First-principles data

| Formula | Space group | Case | Theory | Remark | Result | measured |
|---|---|---|---|---|---|---|
| NaK₅O₂Po | No. 123 | - | PBEsol | - | mean electron mass 0.32 m_e | - |
| AlN | - | - | PET-OMat-S+D3(BJ) (machine-learned potential) | - | mean lattice thermal conductivity at 300 K 317.7 W/(m K); lattice thermal conductivity across the c axis at 300 K 322.2 W/(m K); lattice thermal conductivity along the c axis at 300 K 308.6 W/(m K); mean lattice thermal conductivity at 300 K with a single isotope of each element 318.1 W/(m K) | thermal conductivity 180 W/(m K) (wurtzite, ceramic), thermal conductivity 170 W/(m K) (packaging material), thermal conductivity 180 W/(m K) (substrate ceramic) |
| ZnHf₂N | No. 194 | - | LDA | - | volume 14.9 Å³/atom | - |
| NaScS2 | R-3m | on the lattice of NaAlS2 | evGW0@r²SCAN | - | theoretical smallest direct gap 4.396 eV | - |
| VWZrN₂ | No. 9 | - | r2SCAN | - | electron-phonon coupling constant λ 0.548; electrons' mean free path at 300 K 3.026 nm | - |
| Mo₄TaNb | No. 156 | - | PET-MAD-S 1.6 (machine-learned potential) | - | elastic constant C44 80.80 GPa; Poisson's ratio (Hill average) 0.296; longitudinal speed of sound in a polycrystal 4.952 km/s; transverse speed of sound in a polycrystal 2.665 km/s; elastic Debye temperature 348.8 K | - |
| In2Ga2AlSb5 | Imm2 | - | PET-OMAD-S (machine-learned potential) | - | volume 30.9 Å³/atom | - |
| Ga₂Sc | No. 63 | - | optB86b-vdW | - | density of states within about 0.2 eV of the Fermi level 0.567 states/eV per atom | - |
| LuLaP₂ | No. 123 | - | PBEsol | without LO-TO splitting | top optical phonon 299 cm-1 | - |
| rutile NbO2 | P42/mnm | - | MACE-MPA-0 (machine-learned potential) | - | lowest optical phonon at the zone centre (negative if imaginary) 98.72 cm⁻¹ | - |
| ZnHgS₂ | No. 33 | +1% biaxial strain in the (001) plane | r2SCAN | without LO-TO splitting | top optical phonon 319 cm-1 | - |
| CaRbSbI₆ | No. 149 | - | DD-r²SCANH | - | theoretical smallest direct gap 4.148 eV | - |
| CsCl-type TiRu | - | - | PBEsol | - | volume 14.1 Å³/atom | volume 14.47 Å³/atom (diffraction) |
| AuCoFe₃Ti | No. 160 | - | r²SCAN+rVV10 | doubtful | net moment 1.32 μB/atom | - |
| MgPd₃ | No. 139 | - | HSE12s | - | volume 15.3 Å³/atom | - |
| Al₂PAs | No. 156 | -2.4% biaxial strain in the (0001) plane | r2SCAN | - | volume 20.9 Å³/atom | - |
| WVP₂ | No. 44 | - | PBEsol | - | phonon-limited resistivity at 300 K 20.4 μΩ cm | - |
| beta-As₂Te₃ | No. 166 | -1.6% biaxial strain in the (0001) plane | BEEF-vdW | - | lowest optical phonon at the zone centre (negative if imaginary) 24.06 cm⁻¹ | - |
| InTa₂C | No. 160 | - | mBEEF | - | theoretical band gap 0.00 eV | - |
| Al₄PtIr | No. 12 | - | PBEsol | - | bulk modulus 175 GPa | - |
| Ca₂SiO₄ | No. 55 | - | r2SCAN | - | hole mass (harmonic mean over directions) 1.964 m_e | - |
| HP3-SiS₂ | - | - | LDA | - | volume 20.7 Å³/atom | volume 21.34 Å³/atom (diffraction) |
| Be₂SSe | No. 115 | at 4.5 GPa | PET-OMat-S+D3(BJ) (machine-learned potential) | - | volume 14.6 Å³/atom | - |
| Si₂SeO₃ | No. 5 | - | TM | - | theoretical band gap 4.06 eV | - |
| GaNiCu₃Zr | No. 160 | - | r2SCAN | doubtful: the cell and its end members may not have kept one structure | energy of mixing from ZrNi4Ga and ZrCu4Ga in the F-43m structure -44.86 meV/atom | - |
| ScSbSe | P4/nmm | +4.5% uniaxial strain along [001] | PBEsol | without LO-TO splitting | top optical phonon 264 cm-1 | - |
| ScCaSe₂ | No. 123 | - | PBEsol | - | volume 22.0 Å³/atom | - |
| CuCoRu₂ | No. 166 | - | r2SCAN | - | energy of formation 0.25 eV/atom | - |
| Y2PdSn | Amm2 | - | SCAN | - | density of states within about 0.2 eV of the Fermi level 0.562 states/eV per atom; mean Fermi velocity 3.603 10⁵ m/s | - |
| SrCaAgSb | F-43m | - | MACE-MPA-0 (machine-learned potential) | - | bulk modulus 33 GPa | - |
| HgCu₂Zr | No. 225 | - | HSE12 | - | lowest optical phonon at the zone centre (negative if imaginary) 126.6 cm⁻¹ | - |
| BaNaP | No. 129 | - | B3PW91 | - | theoretical band gap 1.58 eV | - |